DFT results

[optB88-vdW] tetragonal Cu2In2PdPtZr2 in P-4m2: DOS within ~0.4 eV of E_F = 0.419 states/eV per atom
[r2SCAN] La2Sc4As2S in Cm: DOS within ~0.4 eV of E_F = 0.909 states/eV per atom, polycrystalline shear modulus in the Voigt-Reuss-Hill approximation = 32.27 GPa, Young's modulus (Voigt–Reuss–Hill average) = 81.52 GPa, mixing enthalpy with respect to C2/m Sc6As2S and C2/m La6As2S = 85.58 meV atom⁻¹, VRH Poisson's ratio = 0.263, longitudinal wave velocity of the polycrystalline aggregate = 4.538 km/s
[r2SCAN] orthorhombic Ir7Nb5 in Pmm2: DOS within ~0.4 eV of E_F = 0.772 states/eV per atom
[r2SCAN] trigonal Al2HfO9Sr3 in P-3m1, point defect Va_Sr^{0} (site 2 of 2), 45-site supercell: DOS within ~0.4 eV of E_F = 0.683 states/eV per atom
[r2SCAN] tetragonal AgCu2Pd3Ta2 in I4/mmm: DOS within ~0.4 eV of E_F = 0.512 states/eV per atom
[HSEsol] tetragonal CaGe2PdPt in I-4m2, point defect Au_Pd, 1-in-5 replacement: DOS within ~0.4 eV of E_F = 0.319 states/eV per atom
[PBEsol] tetragonal AuCuPtTi in I-4m2, point defect Cu_Ti^{0}, 32-site supercell: DOS within ~0.4 eV of E_F = 0.555 states/eV per atom
[r2SCAN] CrB-type BTa, vanadium incorporated on the tantalum sublattice, 1-in-14 replacement: DOS within ~0.4 eV of E_F = 0.212 states/eV per atom
[AM05] FeO in Fm-3m: DOS within ~0.4 eV of E_F = 0.719 states/eV per atom, electron spin polarization in an energy window around E_F = -89.27 %, maximum spin magnetic moment on a single atom = 3.437 μB; vs measured: ordered moment = 4.03 μB (for Fe, for the composition Fe₀.₉₉O, at 8 K, by neutron diffraction, on a powder)
[r²SCAN+SOC] orthorhombic Si8Ta2TiZr in Amm2, point defect Va_Ta^{0}, 36-site supercell: DOS within ~0.4 eV of E_F = 0.296 states/eV per atom
[r2SCAN] triclinic C6Hf2Nb7 in P1: DOS within ~0.4 eV of E_F = 0.299 states/eV per atom
[HSE06] monoclinic Cu3Ni in C2/m, point defect Va_Cu^{0} (site 2 of 3), 32-site supercell: DOS within ~0.4 eV of E_F = 0.236 states/eV per atom
[HSE06] orthorhombic AlCoCuNi in Pmmm: DOS within ~0.4 eV of E_F = 0.331 states/eV per atom, electron spin polarization in an energy window around E_F = -6.14 %, maximum spin magnetic moment on a single atom = 1.888 μB
[PBEsol] Pt5NiCu6 in Immm, neutral Ni-on-Pt antisite (site 1 of 3), 36-atom cell: DOS within ~0.4 eV of E_F = 1.273 states/eV per atom
[PBEsol] rhombohedral ClFe2H3O3 in R-3m: DOS within ~0.4 eV of E_F = 0.531 states/eV per atom, electron spin polarization in an energy window around E_F = -97.80 %, maximum spin magnetic moment on a single atom = 3.604 μB
[HSEsol] trigonal N6TiZr5 in P-3m1: DOS within ~0.4 eV of E_F = 0.294 states/eV per atom
[PBEsol] tetragonal Bi2O2Te in I4/mmm, point defect H_O, doped with 25% hydrogen (remark: doubtful: the average over energy may be far from the value at the Fermi level itself, and can even change the other way): DOS within ~0.4 eV of E_F = 0.333 states/eV per atom
[optB86b-vdW] hexagonal Au3Hf3Ir2 in P-62m (remark: doubtful): DOS within ~0.4 eV of E_F = 0.501 states/eV per atom
[HSE06+D3(BJ)] Hf2ZrS4Te2 in P-3m1, neutral Te vacancy, 36-atom cell: DOS within ~0.4 eV of E_F = 0.197 states/eV per atom
[HSE06] tetragonal FeMnP2Zr in I-4m2, point defect Ti_Zr, 1-in-5 replacement: DOS within ~0.4 eV of E_F = 0.303 states/eV per atom
[r²SCAN+D3(BJ)] orthorhombic AlCa5Zn2 in Fmmm, point defect Zn_Al^{0}, 32-site supercell: DOS within ~0.4 eV of E_F = 0.789 states/eV per atom
[HSE06] Mn3Al9Ga in Cm, close pair: DOS within ~0.4 eV of E_F = 0.317 states/eV per atom, electron spin polarization in an energy window around E_F = -11.55 %, total magnetic moment per cell = 14.64 μB, maximum spin magnetic moment on a single atom = 3.170 μB
[HSE06] triclinic As3Sb2TeY6 in P-1: DOS within ~0.4 eV of E_F = 0.172 states/eV per atom
[r2SCAN] tetragonal AsLa2O2PPt2 in P4mm: DOS within ~0.4 eV of E_F = 0.373 states/eV per atom